First-principles data

Q: What does DFT (PBE) give for Cd4SSeTe2 [Pm] (ε_[010] = +1%, uniaxial)?
A: The a is 7.303 Å, the b is 4.514 Å, the lattice parameter c is 7.707 Å, the ρ_calc is 5.333 g/cm³, the average nearest-neighbor distance ⟨d_NN⟩ is 2.670 Å and the shortest Te–neighbor distance in the first coordination shell is 2.800 Å.

When unstrained Cu2Sb (P4/nmm) is measured, a = 4.001, c = 6.103 Å (295 K, powder XRD). When unstrained Cu2Sb (cuprostibite, P4/nmm) is measured, the density is 8.42 g/cm³ (calculated from cell, natural mineral, X-ray).
Q: What does DFT (PBE) give for dicopper antimonide [P4/nmm] ((001) biaxial strain, ε = -0.75%)?
A: The a is 4.002 Å, the lattice parameter c is 6.184 Å, the ρ_calc is 8.344 g/cm³, the average nearest-neighbor distance ⟨d_NN⟩ is 2.616 Å, the shortest Sb–neighbor distance in the first coordination shell is 2.674 Å and the longest Sb bond length in the first coordination shell is 2.839 Å.

Q: What does DFT (PBE) give for Pb2ZnTe3 [P-3m1]?
A: The a is 4.435 Å, the lattice parameter c is 11.04 Å, the ρ_calc is 7.613 g/cm³ and the average nearest-neighbor distance ⟨d_NN⟩ is 3.105 Å.

Q: What does DFT (PBE) give for PbSnSeTe [P4/mmm] ((001) biaxial strain, ε = +1.2%)?
A: The a is 4.536 Å, the lattice parameter c is 6.292 Å, the ρ_calc is 6.831 g/cm³, the average nearest-neighbor distance ⟨d_NN⟩ is 3.146 Å, the shortest Sn–neighbor distance in the first coordination shell is 3.146 Å and the longest Sn bond length in the first coordination shell is 3.207 Å.